Calculated properties

crystal	space group	case	method	remark	maximum zone-center phonon frequency (no LO-TO splitting) [cm⁻¹]	measured
AgSbTe₂	Pnma	-	DFT-PBEsol	without LO-TO splitting	168	-
TlPSSe₂	Immm	-	DFT-HSE06	without LO-TO splitting	535	-
CsRbH₂S₂	Pm	(100) plane strained biaxially by +1.5%	DFT-HSE06	doubtful: the differences between the cells may be largely numerical noise or rounding; without LO-TO splitting	2686	-
HgZnPb2Bi4	I-4	on the lattice of HgZnSn2Bi4	SevenNet-l3i5 (machine-learned potential)	without LO-TO splitting	144	-
InGa₂BP₄	R3m	constrained to the InGa₂BAs₄ lattice	DFT-PBEsol	without LO-TO splitting	650	-
Ba2Ag2SeTeF2	P4mm	-	PET-MAD-S 1.6 (machine-learned potential)	without LO-TO splitting	254	-
C2HgN2S2	C2/m	at 2 GPa	optPBE-vdW	without LO-TO splitting	2102	C2HgN2S2 (C2/m) at ambient pressure: highest zone-centre phonon = 2112 cm⁻¹ (Raman spectroscopy)
MoRu5Si4	P4/mmm	-	PET-MAD-S 1.6 (machine-learned potential)	without LO-TO splitting	439	-
BaCaCu₄Si₄	Cmmm	constrained to the BaCaAu₄Si₄ lattice	DFT-HSE06	without LO-TO splitting	304	-
GaScIn₂N₄	C2/m	-	DFT-PBEsol	without LO-TO splitting	596	-
Ge₃Si₇	Imm2	constrained to the Sn₃Si₇ lattice	DFT-r2SCAN	without LO-TO splitting	438	Ge3Si7 (alloy, Fd-3m): highest zone-centre phonon = 499 cm⁻¹ (film, Raman)
CsCl-type RuSi	-	-	DFT (LDA)	without LO-TO splitting	243	-
L12 TiPd3	Pm-3m	+1% biaxial strain in the (001) plane	MEAM (force field)	without LO-TO splitting	259	-
Ba₂PdPtGe₆	Amm2	-	MACE-MPA-0 (machine-learned potential)	without LO-TO splitting	198	-
In₂GaAsBi₂	Imm2	-	DFT-PBEsol	without LO-TO splitting	207	-
Cs₃NaS	Pm3̄m	-	SOGGA	without LO-TO splitting	119	-